Computed values

Q: What does r²SCAN+D3(BJ) give for a neutral Zn-on-Sn antisite in CdZn3Sn2O8 (R-3m) (28-atom cell, from the pure elements)?
A: The E_f is 3.7 eV.

Task: estimate the AM05 result for CaAu2In (Fm-3m).
Answer: density of states N(E) averaged over approximately EF ± 0.4 eV 0.367 states/eV per atom

Q: What does hybrid DFT (HSE06) give for the (11-20) surface of CdS (R3m) (4.1 Å film)?
A: The calculated lowest direct bandgap is 3.276 eV.
Experimentally, bulk CdS (P63mc) has a band gap of 2.5 eV.

Q: What does HSE12s give for HfFe2Ni3 (Imm2) (remark: doubtful: the cell isn't fully relaxed)?
A: The calculated band gap is 0.0 eV.

Q: What does PET-MAD-S 1.6 (machine-learned potential) give for Ga_Al (site 2 of 2) in La12AgAl3 (P4/mmm) (1/6 substitution)?
A: The substitutional energy is -0.2 eV.

Q: What does hybrid DFT (HSE06) give for a (0001) film of dihafnium selenide (approximately 12 Å thick, with Zr on the outermost Hf sites)?
A: The vacuum work function is 4.2 eV.

Q: What does vdW-DF-cx give for the (110) face of Heusler ScPd2Al (d_slab = 11.1 Å)?
A: The vacuum work function is 3.7 eV.

Task: estimate the DFT (LDA) result for Cu_i[0] in SrMgCu10 (Pmmm) (24-site supercell).
Answer: density of states N(E) averaged over approximately EF ± 0.4 eV 0.334 states/eV per atom

Task: estimate the DFT (LDA) result for the (100) face of Ba2Pt2In (C2/c) (d_slab = 10.1 Å).
Answer: density of states N(E) averaged over approximately EF ± 0.2 eV 0.539 states/eV per atom

Q: What does hybrid DFT (HSE06) give for the (110) face of LaAuSn (F-43m) (d_slab = 9.7 Å)?
A: The calculated lowest direct bandgap is 0.418 eV.

Task: estimate the DFT (r2SCAN) result for the (001) face of Co8Ga (I4/mmm) (d_slab = 7.0 Å).
Answer: density of states N(E) averaged over approximately EF ± 0.2 eV 0.704 states/eV per atom, spin polarisation in the vicinity of the Fermi level -49.77 % and largest local spin magnetic moment μ_spin 1.971 μ_B

Q: What does hybrid DFT (HSE06) give for the (100) face of Hg3STe2 (Cmc21) (d_slab = 6.7 Å)?
A: The EA is 4.0 eV.

Q: What does DFT (PBEsol) give for CaMg2V2O8 (R3m)?
A: The 50th-percentile optical transition energy is 6.698 eV.

Task: estimate the DFT (r2SCAN) result for Mg_Al (11-fold site) in Cu2Al3 (P-3m1) (1/18 substitution).
Answer: lattice parameter a 4.119 Å, cell length c 5.000 Å, average bond length at the dopant site (11 nearest neighbors) 2.761 Å and relative change in volume per atom 0.984 %

Task: estimate the MACE-MPA-0+D3(BJ) (machine-learned potential) result for calcium zirconium oxide (R3c).
Answer: arithmetic mean of the Voigt and Reuss shear moduli 65.53 GPa, polycrystalline Young's modulus (Hill) 170.5 GPa, second-order elastic constant C11 259.3 GPa, second-order elastic constant C12 120.4 GPa, second-order elastic constant C13 96.34 GPa and second-order elastic constant C33 174.4 GPa
When CaZrO3 (Pnma) is measured, the Young's modulus is 180 GPa (ceramic).

Task: estimate the DFT (r2SCAN) result for a (110) film of Fe3PtNi2 (thickness: approx. 7 Å, indexing: ordered cell, substitution: W for outermost Fe).
Answer: density of states N(E) averaged over approximately EF ± 0.2 eV 0.765 states/eV per atom, spin polarisation in the vicinity of the Fermi level -37.07 % and largest local spin magnetic moment μ_spin 2.851 μ_B